Computed values

Compound & Space group & Case & Theory & Remark & Result & expt. \\
\hline
Ga$_2$HgNi$_3$ & P4/mmm & - & SevenNet-0 (machine-learned potential) & - & enthalpy of formation -0.23 eV/atom & - \\
TiSeHBr & R3m & - & PBEsol+DMFT & - & maximum dynamically screened moment of a d shell in the paramagnetic state 0.000 Bohr magnetons; maximum short-time (τ = 0) d-shell moment 1.517 Bohr magnetons & - \\
Ag$_2$SiSTe$_2$ & Cmc2$_1$ & - & PET-OMat-S (machine-learned potential) & - & Debye temperature from elastic constants 164.8 K & - \\
Al$_2$PBi & R$\bar{3}$m & - & r2SCAN+D4 & - & volume per atom 20.5 A^3/atom & - \\
GaTi$_2$C & R3m & - & SevenNet-0 (machine-learned potential) & - & enthalpy of formation -0.84 eV/atom & - \\
Nb5V5Pd2 & Pmmm & 1 + 1 superlattice & DFT (PBEsol) & - & 589 nm reflectivity 62.08 %; index of refraction at 193 nm 0.851; extinction coefficient at 193 nm 2.423 & - \\
RhIr$_4$ & I4/m & - & r2SCAN meta-GGA & - & volume per atom 14.2 A^3/atom & - \\
AlMgGa$_2$Zn$_4$ & C2/m & superlattice period 2 + 2 & MACE-MPA-0 (machine-learned potential) & - & volume per atom 17.0 A^3/atom & - \\
Co$_2$ZrLaGe$_2$ & P$\bar{3}$m1 & - & DFT (PBEsol) & - & N(E) within ~0.4 eV of E$_F$ 0.710 states/eV per atom & - \\
NiPtGe & P4/nmm & - & r2SCAN meta-GGA & - & crystal density 13.30 g/cc; mean nearest-neighbour (NN) spacing 2.392 Å; unit-cell parameter a 3.641 Å; lattice constant c 6.150 Å; Pt–neighbour distance averaged over the 13 closest atoms 2.844 Å & - \\
IrRuGaTi & R$\bar{3}$m & superlattice period 2 + 2 & HSE06 hybrid DFT & - & harmonic average of the effective mass of holes over crystal directions 0.367 m_0 & - \\
NbVC2 & P4/mmm & 1 + 1 superlattice & DFT-LDA & - & N(E) within ~0.4 eV of E$_F$ 0.495 states/eV per atom & - \\
ordered HfZr$_{0.5}$Ti$_{0.5}$N & Pm & superlattice period 1 + 1 & SevenNet-l3i5 (machine-learned potential) & - & bulk elastic modulus 173 GPa & - \\
ordered Ba$_{0.5}$Sr$_{0.5}$O & P$\bar{6}$m2 & superlattice period 1 + 1 & WC & - & Voigt–Reuss–Hill shear modulus 43.16 GPa; Hill-averaged Young's modulus 111.5 GPa; ν$_{VRH}$ 0.291; longitudinal wave velocity of the polycrystalline aggregate 5.000 km/s; transverse sound velocity v$_t$ of the polycrystalline aggregate 2.713 km/s; Debye temperature from elastic constants 342.7 K & - \\
NiPt$_2$CoFe$_2$ & P4mm & - & DFT (PBEsol) & - & total magnetic moment per atom 1.47 μ_B/atom & - \\
ordered SnSe$_{0.5}$S$_{0.5}$ & P$\bar{1}$ & superlattice period 2 + 2 & DFT-LDA & - & theoretical electronic band gap 0.26 eV & - \\
ordered Hf$_{0.5}$Zr$_{0.5}$NiCuAl & P3m1 & superlattice period 1 + 1 & PET-OMat-S (machine-learned potential) & - & enthalpy of formation -0.50 eV/atom & - \\
W$_6$MoNb & Pmmm & superlattice period 1 + 1 & HSE06 hybrid DFT & - & enthalpy of formation -0.04 eV/atom & - \\
Sr3Pb3Sn2O2 & R-3m & 1 + 1 superlattice & HISS & - & volume per atom 26.2 A^3/atom & - \\
Bi$_2$O$_3$ & P$\bar{3}$m1 & - & DFT (PBEsol) & - & volume per atom 15.2 A^3/atom & Bi2O3 (P-421c): volume = 16.88 Å³/atom (diffraction) \\
Mg$_2$ZnTi & P4/mmm & - & SevenNet-0 (machine-learned potential) & - & volume per atom 18.4 A^3/atom & - \\
Nb2AsP & Cm & - & r2SCAN meta-GGA & - & volume per atom 16.7 A^3/atom & - \\
ordered Cs$_{0.5}$Rb$_{1.5}$PtBiSb & Cm & superlattice period 2 + 2 & r2SCAN meta-GGA & - & electron band mass 0.22 m_0 & - \\
InHg$_2$LiSe$_2$S$_2$ & C2 & superlattice period 1 + 1 & DFT (PBEsol) & - & enthalpy of formation -0.56 eV/atom & - \\
MgCdSe2 & C2/m & - & AM05 & doubtful: it includes the strain energy of another functional's geometry & enthalpy of formation -0.87 eV/atom & - \\
AlMo$_2$N & P$\bar{6}$m2 & - & r2SCAN meta-GGA & - & N(E) within ~0.4 eV of E$_F$ 0.629 states/eV per atom & - \\
ordered PdAl$_{0.5}$Ga$_{0.5}$ & P4/mmm & superlattice period 1 + 1 & RPA@r2SCAN & - & enthalpy of formation -0.76 eV/atom & - \\
NiCr$_2$B$_2$ & Immm & - & DFT (PBEsol) & - & volume per atom 8.6 A^3/atom & - \\
W$_2$Nb$_2$C$_3$ & C2/m & - & PBEsol+DMFT & - & maximum dynamically screened moment of a d shell in the paramagnetic state 0.046 Bohr magnetons; maximum short-time (τ = 0) d-shell moment 1.661 Bohr magnetons; quasiparticle mass enhancement 1.029 & - \\
CrNb$_5$ & Cmmm & - & MACE-MPA-0 (machine-learned potential) & - & enthalpy of formation 0.04 eV/atom & - \\
ordered Zr$_{0.5}$Ti$_{0.5}$MoMgC & P3m1 & superlattice period 1 + 1 & PET-OMat-S (machine-learned potential) & - & bulk elastic modulus 100 GPa & - \\
NbTi & Pmmn & - & DFT-LDA & - & N(E) within ~0.4 eV of E$_F$ 1.683 states/eV per atom & - \\